First-principles data

MgCd$_{2}$ZnTe$_{4}$ (R3m) (-1.5% biaxial strain parallel to (0001)) was studied in r2SCAN, where its atomic volume equals 32.6 Å³/atom. BaSe$_{2}$Mo$_{2}$O$_{11}$ (Cmc2$_{1}$) (+2.25% biaxial strain parallel to (010)) was studied in PBEsol (remark: doubtful), where its m$_{h}$* (harmonic average over directions) equals 4.026 m_0. Within MGGAC, TiNi6Al (Pmm2) (on the lattice of TiCu6Al) is found to have a spectral reflectance at 589 nm of 62.36 %, an index of refraction at 589 nm of 3.419, an extinction coefficient k at 589 nm of 4.099, an index of refraction at 193 nm of 1.167 and an extinction coefficient k at 193 nm of 2.043. Within rVV10, C$_{10}$H$_{4}$N$_{4}$S$_{4}$ (P2$_{1}$/c) is found to have an atomic volume of 12.7 Å³/atom. As measured, it has a volume of 13.06 Å³/atom (291 K, diffraction).